compound, symmetry, system, method, atomic volume [Å3/atom], lab value
CrMnV2O8, C2/m, +0.5% biaxial strain in the (001) plane, MACE-MPA-0 (machine-learned potential), 13, -
MoN2W, "P3m1, No. 156", -0.75% biaxial strain in the (11-20) plane, AM05, 12, -
In2O (indium(I) oxide), "Pn-3m, No. 224", -, optB88-vdW+U, 23, -
B19 MoIr, Pmma, -1% uniaxial strain along [010], r2SCAN, 15, unstrained MoIr (Pmma): volume = 14.64 Å³/atom (diffraction)
CuH2NaO2, "Pm, No. 6", -, SevenNet-l3i5 (machine-learned potential), 10, -
SnGe2Se3, P-3m1, -, PBEsol, 23, -
BrCsF2Ga, "Imm2, No. 44", -, PET-MAD-S 1.6 (machine-learned potential), 28, -
PbSe, P63/mmc, -, PBE, 37, "PbSe (Fm-3m): volume = 28.67 Å³/atom (298 K, diffraction)"
BiGa2LaO6, "P-3m1, No. 164", -, SevenNet-0 (machine-learned potential), 14, -
Ge5SiN8, I-4, -, PET-OMat-S (machine-learned potential), 11, -
Au2In, P63/mmc, -, rev-vdW-DF2, 19, -
As2BIn7P6, "Pm, No. 6", -, PBE, 25, -
GaInO3, "P63/mmc, No. 194", -, PBE+D3(BJ), 12, volume = 11.42 Å³/atom (diffraction)
FeMn2Ni12Pt, "Pmmm, No. 47", -, PET-OMat-S (machine-learned potential), 11, -
Ta2CSi, Pmmn, -, PET-MAD-S 1.6 (machine-learned potential), 14, -
N5NbTi2Zr2, "Immm, No. 71", -1.5% biaxial strain in the (100) plane, MACE-MPA-0 (machine-learned potential), 11, -